{"compound": "NaLaBiI", "space_group": "P4/mmm", "system": "neutral Bi vacancy (VBi), 32-atom host supercell", "method": "PBEsol+D3", "calculated width of the largest electronic gap close to EF [eV]": 0.321, "calculated electronic gap between occupied and empty levels [eV]": 0.000}
{"compound": "As3SbSeTe5", "space_group": "P1", "system": "substitutional P on the Te site (PTe) (site 4 of 5), substitution level 1/15", "method": "DFT-PBEsol", "calculated width of the largest electronic gap close to EF [eV]": 0.296, "calculated electronic gap between occupied and empty levels [eV]": 0.000}
{"compound": "Ba2GaTaO6", "space_group": "Fm-3m", "method": "mBJ", "calculated width of the largest electronic gap close to EF [eV]": 5.049, "calculated electronic gap between occupied and empty levels [eV]": 5.049}
{"compound": "ordered NaLiTe0.5Se0.5", "space_group": "R3m", "system": "neutral Se vacancy (VSe), 24-atom host supercell", "method": "DFT-PBEsol", "calculated width of the largest electronic gap close to EF [eV]": 0.590, "calculated electronic gap between occupied and empty levels [eV]": 0.586}
{"compound": "ordered KMgSb0.5As0.5", "space_group": "C2/c", "method": "DFT-PBEsol", "calculated width of the largest electronic gap close to EF [eV]": 1.226, "calculated electronic gap between occupied and empty levels [eV]": 1.226}
{"compound": "ordered Mg0.25Zn0.75O", "space_group": "Pm", "system": "substitutional Ni on the Zn site (NiZn) (site 2 of 6), substitution level 1/12", "method": "DFT-PBEsol", "calculated width of the largest electronic gap close to EF [eV]": 0.493, "calculated electronic gap between occupied and empty levels [eV]": 0.000, "observed": "Mg0.25Zn0.75O (alloy, P63mc): band gap = 3.83 eV (film, optical absorption)"}
{"compound": "ScInAlN3", "space_group": "P3m1", "system": "Pb substituting for In, under -1.5% of biaxial strain in the (0001) plane, 1 in 4", "method": "HSE03", "remark": "doubtful: the moment doesn't fit the electron count, so bands are partly filled on this k-mesh", "calculated width of the largest electronic gap close to EF [eV]": 0.550, "calculated electronic gap between occupied and empty levels [eV]": 0.000, "total magnetization of the cell [Bohr magnetons]": 0.750, "maximum atom-resolved spin moment [Bohr magnetons]": 0.196}
{"compound": "Rb4Pd3Ni3S8", "space_group": "C2", "system": "neutral Ni-on-Pd antisite (site 3 of 3), 36-atom cell", "method": "hybrid DFT (HSE06)", "calculated width of the largest electronic gap close to EF [eV]": 2.249, "calculated electronic gap between occupied and empty levels [eV]": 2.249}